DFT results

Compound; Symmetry; Case; measured; Method; Result
LiCuBr₂; -; two-dimensional crystal; -; HSE06+D3(BJ); calculated Eg^dir 4.060 eV
cubic MnGa₄; Im-3m; -; ordered moment = 0.8 μB (cubic PtHg4 type, for Mn, 1.5 K, neutron powder diffraction); DFT (PBEsol); "DOS within ~0.4 eV of EF 0.353 states/eV per atom; largest on-site spin moment 1.054 μB"
hexagonal SnC; P6₃mc; -1.5% uniaxial strain parallel to [1-100]; -; WC; average electron effective mass 0.09 m0
rhombohedral Ta₂MoCo₉; R-3m; +0.8% uniaxial strain parallel to [0001]; -; DFT (PBEsol); strain averaged over the two transverse directions -0.183 %
tetragonal Mg₃S₂Se; I-4m2; -; -; PET-OMat-S (machine-learned potential); "elastic modulus C44 24.84 GPa; Hill-averaged Poisson ratio 0.345; polycrystalline longitudinal sound velocity 5.477 km/s; isotropic aggregate VS 2.664 km/s; Debye characteristic temperature from elastic data 307.6 K"
monoclinic In₆Ga₂Se₅S₃; Pm; -1.6% (001) biaxial strain; -; PBE+D3(BJ); atomic volume 26.5 Å^3/atom
tetragonal Ruddlesden-Popper Sr3Hf2O7; I4/mmm; +2.4% uniaxial strain along [110], other dimensions held; -; DFT (PBE); "directionally averaged hole effective mass (harmonic mean) 1.443 m0; strain-induced change in total energy 5.829 meV atom⁻¹; σ_uniaxial (tensile > 0) 5.385 GPa"
cubic MnCrGa₂; Fm-3m; -; -; DFT (PBEsol); magnetic moment 1.05 μ_B/atom